Benchmark for U3Fe2Ge7 (Cmmm)

Volume. Calculations give 18.53 Å³/atom with r²SCAN. Experiment gives 18.02 Å³/atom (293 K, diffraction).

Net moment. Calculations give 0.383 μB/atom with r²SCAN. Measurements give 0.275 μB/atom (at 2 K, by magnetisation measurements, on a single crystal).